a photodiode's simulation (drift-diffusion, with HSE06's gap and carriers and r2SCAN's spectrum) run on orthorhombic HgCd2Te3 (mercury cadmium telluride) [Imm2] finished: photodiode bandwidth = 20.18 GHz, bandwidth-efficiency product = 20.12 GHz, saturation current density = 1819.6 A/cm², quantum efficiency at 850 nm = 100 %
PBEsol, with HSE06's band energies run on tetragonal CuHg2BS4 [I-4] finished: weighted electron mobility, the mobility times the density-of-states mass to the power 3/2 = 40 cm²/(V s), electron mobility along c, where the crystal is tetragonal, trigonal or hexagonal = 340 cm²/(V s)
Boltzmann equation in r2SCAN+rVV10 run on tetragonal Cu2AlBSe4 [I-4] finished: share of the lattice thermal conductivity that is tunnelling between modes at 300 K by the Boltzmann equation in r2SCAN = 2.25 %, ratio of the best direction's lattice thermal conductivity to the worst's at 300 K by the Boltzmann equation in r2SCAN = 1.07, lattice thermal conductivity in its worst direction at 300 K by the Boltzmann equation in r2SCAN = 5.38 W/(m K), mean width of the phonons, as a share of their frequency, at 300 K by the Boltzmann equation in r2SCAN = 1.70 %, mean lattice thermal conductivity at 300 K by the Boltzmann equation in r2SCAN = 5.50 W/(m K)
r²SCAN run on Mn6Si2B [P-62m], (20-21) surface finished: work function = 4.13 eV
r2SCAN's bands fitted to HSE06's (with spin-orbit coupling) run on Ag3VO4 [C2/c], temperature: 900, bands: hse06, doping: 19 finished: band gap of the bands used, in HSE06 with spin-orbit coupling, negative for an overlap = 2.03 eV
r²SCAN run on cubic Cr4SiSe8 [F-43m] finished: energy of formation = -0.72 eV/atom
strained cells' stresses (r2SCAN+rVV10) run on defect chalcopyrite HgGa2Te4 [I-4] finished: longitudinal modulus, as AMSET was given it = 59 GPa
first-order quasi-harmonic phonons in HSE06 (with r2SCAN's k-mesh correction) run on tetragonal HfTe4 (hafnium telluride) [P4/mcc] finished: volume at 300 K with vibrations by HSE06 = 32.12 Å³ per atom, share of the positive part of the expansion at 300 K that modes with a negative Grüneisen parameter cancel, by HSE06 = 0.00 %
r²SCAN run on monoclinic NdRh3H6 (neodymium rhodium hydride) [Cm] finished: density = 8.68 g/cm³, energy above competing phases = 57 meV/atom, states at Fermi level = 0.27 per eV per atom
r²SCAN run on cubic Tm3Au3Sb4 (thulium gold antimonide) [I-43d], (100)-oriented surface finished: surface energy = 1.04 J/m2
PBEsol run on D03 Ti3Nb finished: calculated band gap = 0.00 eV; vs measured: Ti3Nb (phase not stated): band gap = 0 eV (a metal, no gap)
TASK run on monoclinic LaAs2 (lanthanum arsenide) [P2_1/c] finished: calculated excess of the least direct gap over the band gap in TASK = 0.62 eV
r²SCAN run on tetragonal intermetallic PrZnGa3(112) [I-4m2] finished: work function = 4.08 eV
derived from perturbation theory for the dielectric response (r2SCAN) run on rhombohedral PbSnTe2 (lead tin telluride) [R-3m] finished: largest principal refractive index = 5.78, mean Born charge of Sn = 6.57 e
Boltzmann equation in r2SCAN, with Hg's mass set to 89 run on tetragonal Hg2CdZnS4 (mercury cadmium zinc sulfide) [I-42m], temperature: 300, mass of: Hg, mass: 89.0 finished: share of the lattice thermal conductivity that is tunnelling between modes at 300 K by the Boltzmann equation in r2SCAN, with one element's mass changed = 9.64 %, share of the heat-carrying phonons' scattering that is by four-phonon collisions at 300 K by the Boltzmann equation in r2SCAN, with one element's mass changed = 41.4 %, free path beyond which half of the heat is carried at 300 K by the Boltzmann equation in r2SCAN, with one element's mass changed = 13.9 nm, lattice thermal conductivity along a at 300 K by the Boltzmann equation in r2SCAN, with one element's mass changed = 1.61 W/(m K), lattice thermal conductivity along b at 300 K by the Boltzmann equation in r2SCAN, with one element's mass changed = 1.61 W/(m K), lattice thermal conductivity along c at 300 K by the Boltzmann equation in r2SCAN, with one element's mass changed = 1.30 W/(m K)
r²SCAN run on orthorhombic NbSe5 (niobium selenide) [Cmcm] finished: net moment = 0.00 μB/atom
Meep, on r2SCAN run on Fe3Co [P4/mmm] finished: wire-grid extinction ratio at 193 nm = 6.8 dB, wire-grid transmittance at 193 nm = 22 %
HSE06 run on hexagonal Sc2O2Se [P6_3/mmc] finished: calculated band gap = 2.17 eV
r²SCAN run on rhombohedral Au4Cd10As (gold cadmium arsenide) [R3m], (0001)-oriented surface (remark: perhaps lowered by a distortion) finished: surface energy = 0.46 J/m2
HSE06 run on AgZn2GaS4 [I-4] finished: calculated least direct gap = 2.49 eV
r²SCAN run on C15 CaPt2(331) finished: work function = 3.42 eV
G0W0 from r2SCAN (with r2SCAN's spin-orbit coupling added) run on monoclinic Pb2HfZrO6 (lead hafnium zirconium oxide) [Cm] finished: calculated least direct gap by G0W0 with spin-orbit coupling = 3.77 eV, calculated excess of the least direct gap over the band gap by G0W0 with spin-orbit coupling = 0.00 eV
Boltzmann equation in r2SCAN run on SrTa4O11 [P6322] finished: share of the lattice thermal conductivity that is tunnelling between modes at 300 K by the Boltzmann equation in r2SCAN = 31.05 %, ratio of the best direction's lattice thermal conductivity to the worst's at 300 K by the Boltzmann equation in r2SCAN = 1.77, lattice thermal conductivity in its worst direction at 300 K by the Boltzmann equation in r2SCAN = 1.74 W/(m K), mean width of the phonons, as a share of their frequency, at 300 K by the Boltzmann equation in r2SCAN = 4.70 %, mean lattice thermal conductivity in r2SCAN at 300 K = 2.19 W/(m K)
r²SCAN run on Ga2Ge4O11 [P-1] finished: electronic permittivity by r2SCAN = 2.91
r2SCANh run on triclinic Lu4As2O9 [P1] finished: energy of formation = -2.87 eV/atom
r²SCAN run on rhombohedral intermetallic Fe8Co2Ga [R3m] finished: energy of formation = -0.12 eV/atom
r²SCAN run on PrPd4Sb2 [P42/mnm] (remark: 4f moments left out) finished: net moment = 0.00 μB/atom
r2SCAN+U+rVV10 run on monoclinic Ca2V3O8 (calcium vanadium oxide) [C2/m] (remark: the magnetic order is undecided) finished: largest atomic moment = 0.81 μB, magnetisation = 0.23 T, lead of parallel spins over the best other order = 0.0 meV per magnetic atom
r2SCAN+rVV10 run on orthorhombic Ra2PrInTe5 (radium praseodymium indium telluride) [Cmc2_1] (remark: 4f moments left out) finished: net moment = 0.00 μB/atom
r2SCAN+rVV10 run on orthorhombic Sr3TaAs3O [Pnma] finished: volume = 27.6 Å³/atom; vs measured: volume = 27.70 Å³/atom (293 K, diffraction)
r²SCAN run on rhombohedral Ca3SnSe4 (calcium tin selenide) [R-3m], (01-18)-oriented surface finished: surface energy = 0.35 J/m2
Boltzmann equation in r2SCAN+rVV10 run on Ge3Te4 [R-3m] (remark: without scattering by electrons; metallic, and in good metals electrons carry most of the heat; the lattice part leaves out scattering by electrons, so may be too high) finished: electronic thermal conductivity by Wiedemann Franz at 300 K (r2SCAN) = 10.00 W/(m K), ratio of the best direction's lattice thermal conductivity to the worst's at 300 K by the Boltzmann equation in r2SCAN = 4.32, lattice thermal conductivity in its worst direction at 300 K by the Boltzmann equation in r2SCAN = 0.56 W/(m K), mean lattice thermal conductivity at 300 K by the Boltzmann equation in r2SCAN = 1.80 W/(m K)